Calculated properties

1. TiIr2Ga (I4/mmm, no. 139), -3% [001] uniaxial strain: PBEsol+DMFT calculated bandgap energy 0.0 eV
2. rocksalt ScN, (001) in-plane biaxial strain of +0.5%: LDA calculated bandgap energy 0.0 eV [experiment: unstrained ScN (Fm-3m): band gap 0.9 eV]
3. Pt5Ga3 (Pbam, no. 55), -3% [001] uniaxial strain: optB88-vdW calculated bandgap energy 0.0 eV
4. DyZnSi (P-6m2): HISS calculated bandgap energy 0.0 eV
5. Ag2UO4 (Cmmm, no. 65): PBEsol calculated bandgap energy 0.6 eV
6. Ti2Fe2Rh2GaAl (P-4m2, no. 115), shear strain of +4.5% between the [100] and [001] directions: PBEsol calculated bandgap energy 0.0 eV
7. LuVNO (P4/mmm, no. 123): mTASK calculated bandgap energy 1.7 eV
8. Rb2LiAsF6 (Fm-3m, no. 225), -3.6% strain along the [001] axis, no transverse cell relaxation: HSE06 calculated bandgap energy 5.9 eV
9. BGa2Sb3As6 (P3m1, no. 156): LDA calculated bandgap energy 0.0 eV
10. C3BrN (P21/m): HSE06+D3 calculated bandgap energy 4.9 eV
11. Na2InAlS4 (I-4, no. 82): LDA+SOC calculated bandgap energy 2.5 eV
12. Ba3PtO4 (R-3c, no. 167): PBEsol calculated bandgap energy 0.0 eV
13. CaCrF6 (R-3, no. 148): HISS (remark: doubtful: it relaxed to a cell whose proportions differ from the given one's by over 8%) calculated bandgap energy 4.6 eV
14. Ge4SiC (P3m1, no. 156), (0001) in-plane biaxial strain of -2%: HSE06 calculated bandgap energy 0.0 eV
15. CdI2-type PdTe2, (10-10) in-plane biaxial strain of -3%: HSE06 calculated bandgap energy 0.0 eV [experiment: unstrained PdTe2 (P-3m1): band gap 0 eV (a metal, no gap)]
16. BaZnO2 (P3121, no. 152): HSE06 calculated bandgap energy 4.0 eV
17. Sc2ZrNiCu2Al3 (Amm2, no. 38), (100) in-plane biaxial strain of +0.75%: HSE06 calculated bandgap energy 0.0 eV
18. Al2SiO5 (Pnnm), at 16 GPa: r2SCAN0 calculated bandgap energy 8.3 eV [experiment: Al2SiO5 (andalusite, Pnnm) at ambient pressure: band gap 9.2 eV (300 K, normal-incidence specular reflectance)]
19. HfZrPdS6 (P1, no. 1), +2% biaxial strain parallel to (010), zero out-of-plane strain: HSE06+D3 calculated bandgap energy 1.6 eV
20. Zr5Al3C (P63/mcm, no. 193): r2SCAN calculated bandgap energy 0.0 eV
21. Sb2Se5 (C2/m, no. 12), with the lattice vectors of As2Se5: rev-vdW-DF2 calculated bandgap energy 0.0 eV
22. MgAl2Te4 (Ama2), on the lattice of MgGa2Te4: HSE06 calculated bandgap energy 1.8 eV
23. Sc2FeRu3C2P2 (Cm, no. 8), +1.6% biaxial strain parallel to (100), zero out-of-plane strain: LDA calculated bandgap energy 0.0 eV
24. C18H12Br4 (P-1, no. 2), (001) in-plane biaxial strain of +2.4%: HSE06+D3 calculated bandgap energy 2.3 eV